Simulation summary

At the PBEsol level, Co3Pt2Pd2 (I4/mmm) shows a net spin moment of 0.91 μB per atom.
Measurements on Nb3Si (Pm-3n) find a band gap of 0 eV (a metal, no gap). At the rSCAN level, A15 Nb$_{3}$Si (Pm$\bar{3}$n) shows a computed electronic band gap of 0.00 eV.
According to PBE, orthorhombic Zr$_{2}$O$_{3}$S (Pmm2) (+2% biaxial strain in the (001) plane, other dimensions held) has an energy difference ΔE with respect to the unstrained lattice of 10.20 meV atom⁻¹ and a mean biaxial stress (tension positive) of 4.957 GPa.
According to PBE, orthorhombic VNbO$_{4}$ (Imm2) has a volume per atom of 18.1 Å3/atom.
Measurements on unstrained NiAl (Pm-3m) find a volume of 11.96 Å³/atom (diffraction). At the EAM (force field) level, B2 NiAl (Pm-3m) (+0.8% biaxial strain in the (111) plane) shows a volume per atom of 11.5 Å3/atom.
At the PBE level, trigonal SrAl$_{2}$Si$_{2}$ (P$\bar{3}$m1) (-1% uniaxial strain along [0001]) shows a DOS within ~0.2 eV of E$_{F}$ of 0.137 states/eV per atom, an energy difference ΔE with respect to the unstrained lattice of 0.713 meV atom⁻¹ and a uniaxial tensile stress (negative in compression) of -0.928 GPa.
According to PBE, CuAu2In3 (P3m1) (remark: doubtful: it includes the strain energy of another functional's geometry) has a formation energy of 0.04 eV atom⁻¹.
At the PBEsol level, cubic InFeO$_{3}$ (Pm$\bar{3}$m) shows a wavenumber of the lowest-lying optical phonon at the Brillouin zone centre (negative if imaginary) of -103.0 cm^-1.
According to PBE, NaLiTaNbO6 (C2) (-1.5% uniaxial strain along [001]) has a longest Ta–neighbour distance in the first coordination sphere of 2.054 angstrom and an avg. transverse strain ε$_{T}$ of 0.113 %.
At the Stillinger-Weber (force field) level, monoclinic Cd$_{3}$Zn$_{3}$S$_{5}$Se (Cm) shows a volume per atom of 22.8 Å3/atom.
When unstrained Ba2ZnSb2 (Ibam) is measured, the volume is 35.37 Å³/atom (200 K, diffraction). At the PET-MAD-S 1.6 (machine-learned potential) level, orthorhombic Ba$_{2}$ZnSb$_{2}$ (Ibam) (-0.5% biaxial strain in the (001) plane) shows a volume per atom of 35.5 Å3/atom.
According to PBE, rhombohedral NaBiS$_{2}$ (sodium bismuth sulfide) (R$\bar{3}$m) (-0.5% biaxial strain in the (0001) plane) has an a-axis length of 4.048 angstrom, a cell parameter along the c axis of 20.52 angstrom, a calculated density of 5.064 g cm⁻³, an average distance from each atom to its closest neighbor of 2.873 angstrom, a shortest Na–X distance (X in the first shell) of 2.945 angstrom and a longest Na–neighbour distance in the first coordination sphere of 2.945 angstrom.
According to PBE, TiW (Cmme) has a calculated density of 11.63 g cm⁻³, an average distance from each atom to its closest neighbor of 2.726 angstrom, an a-axis length of 3.161 angstrom, a length of lattice vector b of 4.574 angstrom, a cell parameter along the c axis of 9.148 angstrom and a ⟨d⟩ from the Ti site to its 14 NNs of 2.994 angstrom.
At the PBEsol level, rhombohedral InAlO$_{3}$ (R32) shows an a-axis length of 5.192 angstrom, a cell parameter along the c axis of 13.61 angstrom, a calculated density of 5.952 g cm⁻³ and an average distance from each atom to its closest neighbor of 1.973 angstrom.
In the lab, ZnS (phase not stated) shows a formation enthalpy of -206 kJ/mol (298 K). According to r2SCAN, 4H-zinc sulphide (P6$_{3}$mc) (started as P63mc (form 2)) has a formation energy of -0.98 eV atom⁻¹.
At the PBE level, AgTlTe (Pnma) (+1.6% biaxial strain in the (001) plane, other dimensions held) (remark: doubtful) shows an average electron effective mass of 0.19 mₑ.
According to LAK, tetragonal La$_{2}$AgPbSb$_{4}$ (P$\bar{4}$m2) has a computed electronic band gap of 0.00 eV.
At the WC level, TiIr3O8 (C2/m) (+3.6% uniaxial strain along [010]) shows a DOS within ~0.4 eV of E$_{F}$ of 0.420 states/eV per atom.
When BiFeO3 (perovskite, R3c) is measured, the ordered moment is 3.7 μB (for Fe, neutron diffraction). According to HSE06, rhombohedral BiFeO$_{3}$ (bismuth ferrite) (R3m) has a maximum site-projected spin moment of 3.997 μB.
In experiments on unstrained Li2CdSnS4 (orthorhombic, Pmn21), the band gap is 3.26 eV. According to HSE06@PBE, wurtz-stannite Li$_{2}$CdSnS$_{4}$ (+1.5% biaxial strain in the (010) plane) has a computed electronic band gap of 2.87 eV.
Measurements on ScFeO3 (R3c) find an ordered moment of 3.71 μB (for Fe, roughly, at 5 K). According to vdW-DF-C09, rhombohedral ScFeO$_{3}$ (R3m) has a DOS within ~0.2 eV of E$_{F}$ of 0.525 states/eV per atom, a spin polarization P close to the Fermi level of -64.62 % and a maximum site-projected spin moment of 2.262 μB.
According to r²SCAN+D3(BJ), AlB3As4 (Imm2) (at 4.5 GPa) has a computed electronic band gap of 0.00 eV.
According to LDA, Al6Cu4CoRh (P2/m) has a DOS within ~0.4 eV of E$_{F}$ of 0.344 states/eV per atom.
According to MACE-MPA-0 (machine-learned potential), orthorhombic Fe$_{3}$Ni$_{2}$ (Fmmm) (-0.5% biaxial strain in the (001) plane) has a volume per atom of 11.6 Å3/atom.